| Formula | Symmetry | Case | experimental value | Functional | Remark | Calculated min. direct gap [eV] |
|---|---|---|---|---|---|---|
| wurtzite gallium(III) nitride | #186 | (10-10) face, 5.6 Å film | bulk GaN (hexagonal, P63mc): band gap = 3.4 eV | PBE0@PBE | - | 3.734 |
| AlTaO4 | - | (001) film, about 10 Å thick | - | HSEsol | - | 4.485 |
| marcasite-type osmium diphosphide | - | (010) face, 5.9 Å film | - | DFT (PBEsol) | doubtful: the gap is so narrow that the bands may be crossed or inverted | 0.367 |
| LiI (lithium iodide) | - | (110) slab, about 10 Å thick, with Na for the outermost Li | - | DFT-LDA | - | 3.062 |
| HfO2 (hafnium dioxide) | #137 | (101) face, 11.9 Å film | bulk HfO2 (monoclinic, P21/c): smallest direct gap = 5.61 eV (powder, 300 K, diffuse reflectance) | WC | - | 4.215 |
| Cd3SSeTe | #156 | (11-20) face, 4.3 Å film | - | HSE06 hybrid DFT | - | 2.891 |
| tetragonal scheelite bismuth orthovanadate | - | (001) face, 8.7 Å film | - | r2SCAN meta-GGA | - | 2.194 |
| ScN (scandium mononitride) | - | (001) slab, about 11 Å thick, with In for the outermost Sc | - | HSE06 hybrid DFT | - | 1.437 |
| BaZnOS (barium zinc oxysulfide) | #63 | (100) face, 7.8 Å film | - | HSEsol | - | 3.193 |
| ordered GaP0.8Sb0.2 | #119 | - | - | DFT (PBEsol) | - | 0.679 |
| AlBN2 | #26 | (010) face, 15.1 Å film | - | HSE06 hybrid DFT | - | 3.365 |
| Na2S (disodium sulfide) | - | (111) slab, about 11 Å thick, with Ag for the outermost Na | - | HSE06@PBE | - | 1.813 |
| ZB indium(III) phosphide | - | (110) face, 12.6 Å film | bulk InP (zincblende, F-43m): band gap = 1.29 eV (300 K) | HSEsol | - | 1.673 |
| AgO4I | #121 | - | - | HSE06@PBE | - | 2.889 |
| Sn3S2Se4 | #12 | two-dimensional structure, 1 layer | - | HSE06@PBE | - | 1.615 |
| InTe | R3m | sheet, 1 layer | InTe (P63/mmc): band gap = 1.8 eV (film, 2 layers, scanning tunnelling spectroscopy) | PBE+D3(BJ) | - | 1.658 |
| TlAlBr4 | #12 | two-dimensional structure, 1 layer | - | PBE0@PBE | - | 4.823 |
| GaAlO3 | #148 | (0001) face, 17.7 Å film | GaAlO3 (alloy, R-3c): band gap = 6.45 eV (film, XPS energy-loss onset) | HSE06@PBE | - | 5.601 |
| GaNbO4 (gallium orthoniobate) | #119 | - | - | r2SCAN meta-GGA | - | 2.499 |
| In3GaN3As | #156 | (11-20) face, 5.4 Å film | - | HSE06 hybrid DFT | - | 0.976 |
| ordered W0.5Mo0.5O2 | #8 | two-dimensional structure, 3 layers | - | r2SCAN+D3(BJ) | - | 1.683 |
| ordered In0.5Ga0.5P0.5Sb0.5 | #160 | (11-20) face, 8.4 Å film | - | optB88-vdW | - | 1.007 |
| 4H-gallium(II) selenide | - | - | GaSe (P63mc): band gap = 2.3 eV (film, 3 layers, 77 K, scanning tunnelling spectroscopy) | PBE+D4 | - | 0.757 |
| α-cristobalite silicon dioxide | - | (001) face, 7.0 Å film | bulk SiO2 (P42/mnm): optical gap = 8.75 eV (single crystal, 290 K, optical absorption threshold) | HSE06 hybrid DFT | - | 5.261 |